Computed values

GFN1-xTB (tight binding) gives monoclinic ZrS2 (zirconium(IV) sulfide) (space group P2_1/c) ((001) plane strained biaxially by +1.2%) an atomic volume of 21 Å³ per atom.
DFT (PBEsol) gives rock-salt lead(II) selenide (space group Fm-3m) (under uniaxial strain of +1.6% in the [110] direction) an atomic volume of 29 Å³ per atom. Experiment gives unstrained PbSe (Fm-3m) a volume of 28.45 Å³/atom (120 K, diffraction).